| crystal | space group | system | theory | remark | result | experiment |
|---|---|---|---|---|---|---|
| Rb2ReFCl5 | I4mm, No. 107 | neutral vacancy on the F sublattice (V_F), 36-atom supercell | r²SCAN+rVV10 | - | calculated widest band gap in the vicinity of the Fermi level 0.917 eV; calculated HOMO-LUMO energy gap ΔE_HL 0.917 eV | - |
| BaCuBi | P63/mmc, No. 194 | - | DFT-HSE06 | - | calculated widest band gap in the vicinity of the Fermi level 0.284 eV; calculated HOMO-LUMO energy gap ΔE_HL 0.284 eV | - |
| Ga7AlSb8 | Pmm2 | - | DFT-HSE06 | - | calculated widest band gap in the vicinity of the Fermi level 0.828 eV; calculated HOMO-LUMO energy gap ΔE_HL 0.828 eV | - |
| Na2Ba2UO2S4 | P-1 | - | PBEsol+SOC | - | calculated widest band gap in the vicinity of the Fermi level 1.197 eV; calculated HOMO-LUMO energy gap ΔE_HL 1.197 eV | - |
| IOF3 | P212121, No. 19 | I-site Sn (Sn_I), 12.5% Sn doping | TASK | - | calculated widest band gap in the vicinity of the Fermi level 3.055 eV; calculated HOMO-LUMO energy gap ΔE_HL 1.087 eV | - |
| cubic BN | - | B-site As (As_B), substitution level 1/27 | DFT-PBEsol | - | calculated widest band gap in the vicinity of the Fermi level 3.812 eV; calculated HOMO-LUMO energy gap ΔE_HL 0.000 eV | undoped BN (zincblende, F-43m): band gap 6.3 eV (single crystal, indirect, band edge emission) |
| Mg2Pb5S4Se3 | R3m, No. 160 | - | DFT-HSE06 | - | calculated widest band gap in the vicinity of the Fermi level 0.816 eV; calculated HOMO-LUMO energy gap ΔE_HL 0.816 eV | - |
| Ga3Al3P4As2 | Pm | Sb substituting for As (next to 1 Al and 3 Ga), 1 in 4 | DFT-HSE06 | - | calculated widest band gap in the vicinity of the Fermi level 1.805 eV; calculated HOMO-LUMO energy gap ΔE_HL 1.805 eV | - |
| LaVO3 | Pnma | - | DFT-HSE06 | not the ground state | calculated widest band gap in the vicinity of the Fermi level 2.423 eV; calculated HOMO-LUMO energy gap ΔE_HL 2.423 eV; largest local spin magnetic moment μ_spin 1.624 Bohr magnetons | optical gap 1.0 eV (indirect absorption edge, approximate), ordered moment 1.3 μB (distorted perovskite, for V, neutron scattering) |
| Sr2MnSi2O7 melilite | - | - | DFT-HSE06 | - | calculated widest band gap in the vicinity of the Fermi level 3.954 eV; calculated HOMO-LUMO energy gap ΔE_HL 3.954 eV; largest local spin magnetic moment μ_spin 4.257 Bohr magnetons | - |
| Ag2MnSnS4 | I-42m | Pb substituting for Ag, 1 in 8 | DFT-HSE06 | doubtful: the moment doesn't fit the electron count, so bands are partly filled on this k-mesh | calculated widest band gap in the vicinity of the Fermi level 1.065 eV; calculated HOMO-LUMO energy gap ΔE_HL 0.000 eV; cell spin magnetic moment 19.25 Bohr magnetons; largest local spin magnetic moment μ_spin 4.427 Bohr magnetons | undoped Ag2MnSnS4 (monoclinic): band gap 2.0 eV |
| Cd2ZnS3 | P63mc | Hg substituting for Zn, 1 in 6 | GW (G0W0@PBEsol) | - | calculated widest band gap in the vicinity of the Fermi level 1.919 eV; calculated HOMO-LUMO energy gap ΔE_HL 1.919 eV | - |
| ZnGa2SnN4 | Pmm2, No. 25 | Sn-site Pb (Pb_Sn), substitution level 1/4 | DFT-HSE06 | doubtful | calculated widest band gap in the vicinity of the Fermi level 0.857 eV | - |
| MgZn3Se3Te | P3m1, No. 156 | - | DFT-HSE06 | - | calculated widest band gap in the vicinity of the Fermi level 1.571 eV; calculated HOMO-LUMO energy gap ΔE_HL 1.571 eV | - |
| NH4At | P-43m, No. 215 | - | DD-RSH-CAM | - | calculated widest band gap in the vicinity of the Fermi level 4.351 eV; calculated HOMO-LUMO energy gap ΔE_HL 4.351 eV | - |
| Cd3AsI3 | Pm, No. 6 | neutral interstitial He (He_i), 28-atom supercell | DFT-HSE06 | - | calculated widest band gap in the vicinity of the Fermi level 1.821 eV; calculated HOMO-LUMO energy gap ΔE_HL 1.821 eV | - |